mBJ gives N substituting for O (4-fold site) in Ba2ZrPbO6 (space group I4/m) (16.7% N) (remark: doubtful) a calculated maximum bandgap in the neighbourhood of the Fermi energy of 1.739 eV.

DFT-r2SCAN predicts that V_Pd⁰ in delta-Pd₂Al₃ (30-atom cell, Al-rich) has a formation energy of 0.81 eV.

DFT-HSE06 predicts that B₂NP (space group R3m) has a calculated minimum direct band gap of 2.317 eV.

DFT (LDA) gives SnGe₂Si₅ (space group Cm) a V/N of 21.5 Å³ per atom.

r2SCAN+rVV10 predicts that a sheet of NbWS4 (space group Pmma) (2 layers) has an average DOS within approximately ±0.2 eV of the Fermi level of 0.413 states/eV per atom.

optB88-vdW gives the (100) surface of CoNiCu (space group Imm2) (4.9 Å film) a work function of 4.30 eV.

DFT-r2SCAN gives MoSTe (space group R3m) a calculated minimum direct band gap of 1.427 eV.

When bulk InTlTe2 (I4/mcm) is measured, the band gap is 0.86 eV (indirect). DFT-PBEsol predicts that the (101) surface of TlSe-type InTlTe2 (space group I4/mcm) (8.1 Å film) (remark: doubtful: the cells may differ in a second way, such as a distortion that only some of them made, so their differences needn't come from the stated change) has a calculated VBM–CBM gap of 0.95 eV.

As measured, CdZnSe2 (alloy, F-43m) has a band gap of 2.1 eV (experimental value quoted from Adachi's 2009 compilation). revPBE predicts that CdZnSe₂ (space group R3m) has a calculated minimum direct band gap of 0.968 eV.

DFT-PBE gives the Li₃As (110) surface (space group Fm3̄m) (10.8 Å film) a calculated VBM–CBM gap of 0.99 eV.

DFT-PBE predicts that Nb_Ti in B11 TiAu (space group P4/nmm) (1 in 16) has a unit-cell edge length a of 3.351 Å, a unit-cell parameter c of 6.115 Å, an average distance from the impurity site to the 14 nearest atoms of 3.014 Å and a volumetric strain based on volume per atom of 0.266 %.

SevenNet-l3i5+D3(BJ) (machine-learned potential) gives CdHg3Te4 (space group P-43m) a highest Γ-point phonon frequency of the simulation cell of 145.1 cm-1 and an excess enthalpy over a mechanical mixture of F4̄3m HgTe and F4̄3m CdTe of 2.429 meV/atom.

PET-OMat-S (machine-learned potential) predicts that Si₅C₃ (space group P4̄3m) has a formation enthalpy of 0.14 eV atom⁻¹.

PET-OMat-S (machine-learned potential) gives V_N⁰ (next to 2 Al and 4 Sc) in Sc₄AlN₅ (space group C2/m) (30-atom cell, from the pure elements) a formation energy of 3.41 eV.

DFT-r2SCAN gives C15 TaV₂ an average DOS within approximately ±0.4 eV of the Fermi level of 1.384 states/eV per atom.

SCAN gives Si_As in LiAsF₆ (space group R3̄) (1 in 4) (remark: doubtful: it includes the strain energy of another functional's geometry) a substitutional energy of -2.18 eV.

As measured, Pt2Si (I4/mmm) has a work function of 5.6 eV (approximate mid-value of reported values). r2SCAN+rVV10 predicts that the beta-Pt₂Si (101̄0) surface (16.9 Å film) has a work function of 5.24 eV.

DFT-PBEsol gives Ba₂MoWO₈ (space group I4̄) a V/N of 16.5 Å³ per atom.

DFT (LDA) predicts that a sheet of CdCl₂ (space group R3̄m) (2 layers) has an E_vac − E_VBM of 8.08 eV.

DFT-PBE gives the (001) surface of W2Mo (space group Fmmm) (20.2 Å film) an average nearest-neighbor distance ⟨dNN⟩ of 2.716 Å, a distance between the top and bottom atomic planes of the slab of 17.81 Å and a smallest interatomic separation of 2.673 Å.

DFT-PBE gives NaIn₃ (space group Fm3̄m) (remark: doubtful: the cell and its end members may not have kept one structure) a ΔE_mix vs. Im3̄m Na and Im3̄m In of -96.16 meV/atom.

PBE0@PBE predicts that Se_Te⁰ in MoSeTe (space group P6̄m2) (24-atom cell) (remark: doubtful: the step to a band edge, which was taken from another method's bands, may not hold here) has a calculated maximum bandgap in the neighbourhood of the Fermi energy of 1.745 eV and a calculated electronic gap between occupied and empty levels of 1.745 eV.

DFT-PBEsol predicts that AlCu (space group P-6m2) has an average DOS within approximately ±0.2 eV of the Fermi level of 0.244 states/eV per atom and an average band velocity magnitude at EF of 8.226 10⁵ m/s.

DFT-PBEsol gives the BaSrHgAs₂ (112̄0) surface (space group P3m1) (9.2 Å film) an electron affinity (EA) of 3.05 eV.